Computed values

BeZn<sub>4</sub>Te<sub>5</sub> (I-4) / r2SCAN+rVV10 / magnetic moment: 0.00 μ_B/atom
LiMn2CrO6 (R3) / r2SCAN+U / magnetic moment: 0.90 μ_B/atom
Ba4Gd2Co2O11 (C2) / DFT-r2SCAN / magnetic moment: 0.21 μ_B/atom
HfLaN<sub>2</sub>F (Imma) / DFT-HSE06 / magnetic moment: 0.00 μ_B/atom
Ni<sub>3</sub>CrB<sub>4</sub> (Cmc2<sub>1</sub>) / DFT-r2SCAN / magnetic moment: 0.22 μ_B/atom
BeMnGe (P4/nmm) / DFT-r2SCAN / magnetic moment: 0.00 μ_B/atom
GaCoMn<sub>2</sub> (R-3m) / DFT-PBE / magnetic moment: 0.00 μ_B/atom; vs experiment: GaCoMn2 (F-43m): net moment 0.512 μB/atom (at 2 K, by magnetometry, on a single crystal)
SiS<sub>2</sub> (I4/mcm) / r2SCAN0 / magnetic moment: 0.00 μ_B/atom
Cs7V2F11 (I4/mmm) / r2SCAN+U / magnetic moment: 0.00 μ_B/atom
Mn<sub>3</sub>F<sub>8</sub> (C2/m) / r2SCAN+rVV10 (remark: the magnetic order is undecided) / magnetic moment: 0.00 μ_B/atom
ReTaY<sub>2</sub>N<sub>6</sub> (Pc) / DFT-r2SCAN / magnetic moment: 0.00 μ_B/atom
Nd3Pt7Sb4 (C2/m) / DFT-r2SCAN (remark: 4f moments left out) / magnetic moment: 0.00 μ_B/atom
VRuO<sub>4</sub> (Cmmm) / DFT-r2SCAN / magnetic moment: 0.15 μ_B/atom
NiNb<sub>4</sub>Si (P4/mcc) / DFT-PBE / magnetic moment: 0.00 μ_B/atom
Y4P3 (R-3m) / r2SCAN+rVV10 / magnetic moment: 0.00 μ_B/atom
In<sub>4</sub>Mn<sub>6</sub>MgGe<sub>2</sub> (Amm2) / DFT-r2SCAN / magnetic moment: 0.00 μ_B/atom
OsCrSr<sub>2</sub>O<sub>6</sub> (Fm-3m) / r2SCAN+U / magnetic moment: 0.00 μ_B/atom; vs experiment: OsCrSr2O6 (R-3): saturation moment per atom 0.022 μB (polycrystal, 4.5 K, vibrating-sample magnetometry up to 35 T)
ThIr2Ge2 (I4/mmm) / DFT-r2SCAN / magnetic moment: 0.00 μ_B/atom
WSrK<sub>2</sub>O<sub>5</sub> (Fmm2) / DFT-r2SCAN / magnetic moment: 0.00 μ_B/atom
Cu<sub>10</sub>Ir<sub>7</sub>Ta<sub>3</sub> (P4/mmm) / DFT-PBE / magnetic moment: 0.00 μ_B/atom
Au<sub>2</sub>Y (Imma) / DFT-r2SCAN / magnetic moment: 0.00 μ_B/atom
γ′-GaSe / HSE06+D3 / magnetic moment: 0.00 μ_B/atom
AuCaN (P4<sub>2</sub>/mmc) / DFT-r2SCAN / magnetic moment: 0.00 μ_B/atom
CdPb<sub>2</sub>I<sub>6</sub> (P-3m1) / r2SCAN+rVV10 / magnetic moment: 0.00 μ_B/atom
VO (R-3m) / r2SCAN+U / magnetic moment: 0.00 μ_B/atom
NH<sub>4</sub>FeF<sub>4</sub> (I-4c2) / r2SCAN+rVV10 / magnetic moment: 0.00 μ_B/atom
GaAgPr (Imm2) / DFT-r2SCAN (remark: 4f moments left out) / magnetic moment: 0.00 μ_B/atom
Ba2NiSi3 (P-62m) / DFT-PBE / magnetic moment: 0.00 μ_B/atom
defect chalcopyrite Ga<sub>2</sub>CdSe<sub>4</sub> / r2SCANh / magnetic moment: 0.00 μ_B/atom
Ni2Rh (Immm) / DFT-PBE / magnetic moment: 0.78 μ_B/atom
Mn4CoB2P (I4/mcm) / DFT-r2SCAN / magnetic moment: 1.54 μ_B/atom
NbB<sub>4</sub> (C2/m) / DFT-PBE / magnetic moment: 0.00 μ_B/atom